When trigonal Ta2NbV3C3 (#156) is calculated with DFT-PBEsol, the average volume per atom is 12 Å³/atom.
We ran DFT (r2SCAN) on trigonal NiCu3Ga2 (#164) and found that its electronic density of states near the Fermi level (within about 0.2 eV) is 0.495 states/eV per atom.
When Ti6Zn2C (P-62m) is calculated with hybrid DFT (HSE06), the electronic density of states near the Fermi level (within about 0.2 eV) is 0.631 states/eV per atom.
We ran rVV10 on orthorhombic FeBr4 (#65) and found that its magnetization M is 0.0 μB per atom.
We ran vdW-DF-cx on trigonal Sn3PtS6Se2 (#156) (-1.2% uniaxial strain parallel to [11-20]) and found that its calculated smallest valence-to-conduction band gap at the same k-point is 1.349 eV.
When monoclinic Li2PbCl4 (#12) is calculated with DFT-PBEsol, the average volume per atom is 25 Å³/atom.
Measurements on unstrained PbSnO3 (Fd-3m) find a band gap of 2.8 eV (powder, UV-vis diffuse reflectance). We ran DFT (r2SCAN) on rhombohedral PbSnO3 (#148) (using the CdSnO3 cell parameters) and found that its calculated smallest valence-to-conduction band gap at the same k-point is 2.756 eV.
When monoclinic NOCl (#14) (2 GPa) is calculated with DFT (LDA), the calculated energy band gap is 1.5 eV.